Calculated properties

Q: What does HSEsol give for orthorhombic Cs$_{2}$AgF$_{4}$ in Cmce, no. 64?
A: The computed E$_{g}$^dir is 3.16 eV.

Measurements on BaZrO3 (Pm-3m) find a static permittivity of 43 (perovskite, 298 K).
Task: estimate the HSE06+D3 result for cubic BZO in Pm-3m, no. 221.
Answer: static dielectric constant κ 46.8

In experiments on Ba3MgNb2O9 (P-3m1), a = 5.77, c = 7.08 Å (hexagonal perovskite, ceramic, X-ray diffraction).
Task: estimate the B3LYP result for trigonal barium magnesium niobate in P-3m1, no. 164.
Answer: a-axis lattice constant 5.830 Å and c lattice constant 7.156 Å

Measurements on LiGaTe2 (I-42d) find a = 6.338, c = 11.701 Å (chalcopyrite, 300 K, powder XRD).
Task: estimate the PBE0 result for chalcopyrite lithium gallium telluride in I-42d, no. 122.
Answer: a-axis lattice constant 6.354 Å and c lattice constant 11.829 Å